formula  space group  theory  volume [Å³ per atom]  lab value
demicheleite-(Cl) (bismuth thiochloride)  -  r2SCANh  27  volume = 25.79 Å³/atom (diffraction)
monazite cerous phosphate  -  MS2  12  volume = 12.45 Å³/atom (diffraction)
KV4O10  Cmcm, #63  optB88-vdW  13  volume = 13.26 Å³/atom (diffraction)
fluorite-type LuH2  Fm-3m  HSEsol  10  volume = 10.62 Å³/atom (diffraction)